[MACE-MPA-0 (machine-learned potential)] Ag2TaNbO6 (R3, #146): shear modulus (Hill average) = 39.15 GPa, Young's modulus (Hill average) = 106.2 GPa, elastic constant C11 = 201.9 GPa, elastic constant C12 = 103.2 GPa, elastic constant C13 = 82.68 GPa, elastic constant C33 = 176.9 GPa
[Stillinger-Weber (force field)] CdHgSTe (P3m1, #156): shear modulus (Hill average) = 20.66 GPa, Young's modulus (Hill average) = 54.62 GPa, elastic constant C11 = 78.81 GPa, elastic constant C12 = 39.49 GPa, elastic constant C13 = 34.37 GPa, elastic constant C33 = 85.61 GPa
[GFN1-xTB (tight binding)] C (Fd-3m), at 8 GPa: shear modulus (Hill average) = 519.6 GPa, Young's modulus (Hill average) = 1191 GPa, elastic constant C11 = 1105 GPa, elastic constant C12 = 287.8 GPa, elastic constant C44 = 610.0 GPa; vs experiment: C (Fd-3m) at ambient pressure: shear modulus 534 GPa, C12 124 GPa (single crystal, 300 K); C (cubic, Fd-3m) at ambient pressure: C11 1079 GPa (single crystal); C (diamond, Fd-3m) at ambient pressure: Young's modulus 1000 GPa (type IIa), C44 576 GPa (300 K)
[EAM (force field)] TiCo2Al2 (I4/mmm): shear modulus (Hill average) = 34.45 GPa, Young's modulus (Hill average) = 92.65 GPa, elastic constant C11 = 172.6 GPa, elastic constant C12 = 70.19 GPa, elastic constant C13 = 92.55 GPa, elastic constant C33 = 93.65 GPa
[PET-OMAD-S+D3(BJ) (machine-learned potential)] InSb3S6 (R3m): shear modulus (Hill average) = 23.07 GPa, Young's modulus (Hill average) = 59.59 GPa, Poisson's ratio (Hill average) = 0.291
[PET-OMat-S (machine-learned potential)] Co9Ag2Cu (Pm, #6): shear modulus (Hill average) = 54.05 GPa, Young's modulus (Hill average) = 145.6 GPa
[PET-OMat-S (machine-learned potential)] InAlPSb (R3m, #160): shear modulus (Hill average) = 29.21 GPa, Young's modulus (Hill average) = 73.96 GPa, elastic constant C11 = 97.34 GPa, elastic constant C12 = 33.49 GPa, elastic constant C13 = 26.31 GPa, elastic constant C33 = 107.2 GPa
[PET-OMat-S (machine-learned potential)] K4Au6S5 (P31m, #157): shear modulus (Hill average) = 1.99 GPa, Young's modulus (Hill average) = 5.53 GPa, elastic constant C11 = 13.07 GPa, elastic constant C12 = 8.97 GPa, elastic constant C13 = 6.06 GPa, elastic constant C33 = 8.74 GPa
[SevenNet-0 (machine-learned potential)] LaLuCu2O4 (C2/m, #12): shear modulus (Hill average) = 24.73 GPa, Young's modulus (Hill average) = 68.68 GPa, Poisson's ratio (Hill average) = 0.389, longitudinal speed of sound in a polycrystal = 4.617 km/s, transverse speed of sound in a polycrystal = 1.970 km/s, elastic Debye temperature = 260.6 K
[SevenNet-0 (machine-learned potential)] ordered AlSb0.75As0.25 (P-43m, #215): shear modulus (Hill average) = 19.95 GPa, Young's modulus (Hill average) = 53.14 GPa, elastic constant C11 = 73.19 GPa, elastic constant C12 = 42.32 GPa, elastic constant C44 = 23.69 GPa
[SevenNet-0 (machine-learned potential)] rock-salt SnTe (Fm-3m): shear modulus (Hill average) = 26.48 GPa, Young's modulus (Hill average) = 66.69 GPa, elastic constant C11 = 116.2 GPa, elastic constant C12 = 11.09 GPa, elastic constant C44 = 16.10 GPa, Poisson's ratio (Hill average) = 0.259; vs experiment: shear modulus 20.8 GPa (isotropic average of measured elastic constants), Young's modulus 51.2 GPa (ultrasonic pulse echo), C11 112.5 GPa (298 K), C12 7.5 GPa (298 K), C44 11.33 GPa (rock salt, 300 K), Poisson's ratio 0.3 (ultrasonic pulse echo)
[PET-OMAD-S (machine-learned potential)] In4Ga2Sb3As3 (Cm, #8): shear modulus (Hill average) = 22.78 GPa, Young's modulus (Hill average) = 59.15 GPa
[GFN1-xTB (tight binding)] fcc ruthenium: shear modulus (Hill average) = 150.9 GPa, Young's modulus (Hill average) = 366.9 GPa, elastic constant C11 = 345.8 GPa, elastic constant C12 = 149.4 GPa, elastic constant C44 = 201.4 GPa, Poisson's ratio (Hill average) = 0.215; vs experiment: Ru (P63/mmc): shear modulus 168.6 GPa, Young's modulus 414 GPa (annealed); Ru (hcp, P63/mmc): Poisson's ratio 0.25 (298 K, annealed)
[PET-OMat-S (machine-learned potential)] HfTaSi8C10 (Cm): shear modulus (Hill average) = 114.4 GPa, Young's modulus (Hill average) = 286.7 GPa
[MACE-MPA-0 (machine-learned potential)] Sc2O2Te (I4/mmm): shear modulus (Hill average) = 38.24 GPa, Young's modulus (Hill average) = 99.48 GPa, elastic constant C11 = 193.7 GPa, elastic constant C12 = 79.89 GPa, elastic constant C13 = 37.37 GPa, elastic constant C33 = 104.3 GPa
[PET-MAD-S 1.6 (machine-learned potential)] RbYS2 (R-3m): shear modulus (Hill average) = 27.76 GPa, Young's modulus (Hill average) = 68.51 GPa, elastic constant C11 = 91.55 GPa, elastic constant C12 = 23.49 GPa, elastic constant C13 = 24.41 GPa, elastic constant C33 = 63.61 GPa
[SevenNet-l3i5 (machine-learned potential)] ordered Sn0.2Si0.3Ge0.5 (I-4m2, #119): shear modulus (Hill average) = 26.44 GPa, Young's modulus (Hill average) = 70.02 GPa, elastic constant C11 = 107.9 GPa, elastic constant C12 = 45.33 GPa, elastic constant C13 = 50.45 GPa, elastic constant C33 = 90.64 GPa
[vdW-DF-C09] magnesium tin nitride (MgSnN2) (P3m1, #156): shear modulus (Hill average) = 51.33 GPa, Young's modulus (Hill average) = 133.6 GPa, elastic constant C11 = 196.2 GPa, elastic constant C12 = 86.17 GPa, elastic constant C13 = 63.88 GPa, elastic constant C33 = 190.4 GPa
[PET-MAD-S 1.6 (machine-learned potential)] Ta2CGe (R-3m, #166): shear modulus (Hill average) = 65.63 GPa, Young's modulus (Hill average) = 173.8 GPa, elastic constant C11 = 277.2 GPa, elastic constant C12 = 126.2 GPa, elastic constant C13 = 107.3 GPa, elastic constant C33 = 252.5 GPa
[PET-OMat-S+D3(BJ) (machine-learned potential)] Cd2PI (R3m, #160): shear modulus (Hill average) = 7.53 GPa, Young's modulus (Hill average) = 20.79 GPa, elastic constant C11 = 65.13 GPa, elastic constant C12 = 36.34 GPa, elastic constant C13 = 11.25 GPa, elastic constant C33 = 36.89 GPa
[PET-OMat-S (machine-learned potential)] La2Pb (P6_3/mmc, #194): shear modulus (Hill average) = 18.38 GPa, Young's modulus (Hill average) = 48.51 GPa, elastic constant C11 = 68.15 GPa, elastic constant C12 = 43.87 GPa, elastic constant C13 = 23.11 GPa, elastic constant C33 = 87.34 GPa
[DFT-PBE] hexagonal gallium nitride: shear modulus (Hill average) = 104.5 GPa, Young's modulus (Hill average) = 260.4 GPa, elastic constant C11 = 323.0 GPa, elastic constant C12 = 111.7 GPa, elastic constant C13 = 78.17 GPa; vs experiment: shear modulus 123 GPa (isotropic average of measured elastic constants), Young's modulus 320 GPa, C11 377 GPa (hexagonal, single crystal), C12 145 GPa (wurtzite, single crystal, bulk), C13 106 GPa (wurtzite, single crystal, bulk)
[SevenNet-l3i5 (machine-learned potential)] Zr2Si2SO7 (Cm, #8): shear modulus (Hill average) = 52.15 GPa, Young's modulus (Hill average) = 134.3 GPa, Poisson's ratio (Hill average) = 0.287, longitudinal speed of sound in a polycrystal = 6.537 km/s, transverse speed of sound in a polycrystal = 3.571 km/s, elastic Debye temperature = 504.9 K
[SevenNet-l3i5 (machine-learned potential)] MnCoPt3Ni3 (P-4m2, #115): shear modulus (Hill average) = 84.84 GPa, Young's modulus (Hill average) = 224.6 GPa, elastic constant C11 = 290.9 GPa, elastic constant C12 = 174.1 GPa, elastic constant C13 = 179.8 GPa, elastic constant C33 = 259.9 GPa
[DFT-PBEsol] cubic tin dioxide (Pa-3, #205): shear modulus (Hill average) = 105.4 GPa, Young's modulus (Hill average) = 271.1 GPa, elastic constant C11 = 343.9 GPa, elastic constant C12 = 145.6 GPa, elastic constant C44 = 109.7 GPa, Poisson's ratio (Hill average) = 0.287; vs experiment: SnO2 (P42/mnm): shear modulus 101.7 GPa, Young's modulus 236 GPa (298 K), Poisson's ratio 0.29 (single crystal, Voigt-Reuss-Hill average of ultrasonic elastic constants)
[PET-OMat-S (machine-learned potential)] Hg5S3Te2 (I-4m2): shear modulus (Hill average) = 14.33 GPa, Young's modulus (Hill average) = 38.61 GPa, elastic constant C11 = 68.53 GPa, elastic constant C12 = 23.20 GPa, elastic constant C13 = 36.68 GPa, elastic constant C33 = 49.54 GPa
[MACE-MPA-0+D3(BJ) (machine-learned potential)] YInN2 (P-4m2): shear modulus (Hill average) = 27.74 GPa, Young's modulus (Hill average) = 76.37 GPa, elastic constant C11 = 167.5 GPa, elastic constant C12 = 58.69 GPa, elastic constant C13 = 88.54 GPa, elastic constant C33 = 121.8 GPa
[DFT-PBE] Sr4P2O (I4/mmm, #139), using the Sr4As2O cell parameters: shear modulus (Hill average) = 30.04 GPa, Young's modulus (Hill average) = 72.51 GPa, elastic constant C11 = 96.67 GPa, elastic constant C12 = 12.60 GPa, elastic constant C13 = 18.94 GPa
[Stillinger-Weber (force field)] Cd2HgS3 (Imm2, #44): shear modulus (Hill average) = 35.19 GPa, Young's modulus (Hill average) = 89.09 GPa, Poisson's ratio (Hill average) = 0.266, longitudinal speed of sound in a polycrystal = 4.365 km/s, transverse speed of sound in a polycrystal = 2.466 km/s, elastic Debye temperature = 279.5 K
[MACE-MPA-0 (machine-learned potential)] RbLi2CuO2 (I4mm) (remark: doubtful: it relaxed to a cell whose proportions differ from the given one's by over 8%): shear modulus (Hill average) = 15.22 GPa, Young's modulus (Hill average) = 41.62 GPa, Poisson's ratio (Hill average) = 0.368
[PBEsol+D3(BJ)] B2PAs (P-4m2, #115): shear modulus (Hill average) = 148.1 GPa, Young's modulus (Hill average) = 340.4 GPa, elastic constant C11 = 376.4 GPa, elastic constant C12 = 27.37 GPa, elastic constant C13 = 82.55 GPa
[SevenNet-0 (machine-learned potential)] MgCd3Se2Te2 (P3m1): shear modulus (Hill average) = 10.55 GPa, Young's modulus (Hill average) = 28.94 GPa, elastic constant C11 = 50.50 GPa, elastic constant C12 = 31.61 GPa, elastic constant C13 = 28.62 GPa, elastic constant C33 = 59.31 GPa